vdW-DF2 gives potassium antimonide (P6₃/mmc) (at p = 2 GPa) a volume per atom of 39.5 Å³/atom. When K3Sb (P63/mmc) at ambient pressure is measured, the volume is 42.02 Å³/atom (diffraction).
PET-OMAD-S (machine-learned potential) predicts that SrSiP (R3) has an enthalpy of formation of -0.50 eV per atom.
GGA-PBEsol predicts that InYBa₂Se₅ (Cmc2₁) (+1% (001) biaxial strain) has a reciprocal of the direction-averaged inverse hole effective mass of 0.457 m0, a ΔE vs. the undeformed cell of 1.049 meV per atom and an average of the two in-plane principal stresses (tension taken as positive) of 0.605 GPa.
GGA-PBE gives Cd3In (R-3m) a density of electronic states g(E) within roughly 0.2 eV on either side of the Fermi level of 0.369 states/eV per atom and a ⟨v_F⟩ of 10.04 10⁵ m/s.
GGA-PBEsol predicts that InAl3P4 (Pm) (at 0.5 GPa) has a reciprocal of the direction-averaged inverse hole effective mass of 0.371 m0.
rSCAN gives scandium oxide (R3̄c) a calculated lowest direct band-gap energy E_dir of 4.873 eV. In the lab, Sc2O3 (Ia-3) shows a band gap of 6.0 eV (approximate).
GGA-PBE gives GaInTe₂ (I4/mcm) (P = 4 GPa, initial space group P4/ncc) an enthalpy relative to the I222 phase of -44.60 meV per atom.
GGA-PBEsol predicts that face-centered cubic erbium (remark: not the ground state) has a volume per atom of 30.4 Å³/atom. In the lab, Er (P63/mmc) shows a volume of 30.64 Å³/atom (diffraction).